Calculated properties

With PBEsol, we obtain for BaTiTe2H2 (Pmm2, orthorhombic) (remark: doubtful: it includes the strain energy of another functional's geometry) a formation energy of -0.7 eV/atom.
Calculations on Nb2O5 (I4/mmm, tetragonal) with PBEsol yield a volume of 19 Å³/atom. As measured, Nb2O5 (C2/c) has a volume of 11.91 Å³/atom (diffraction).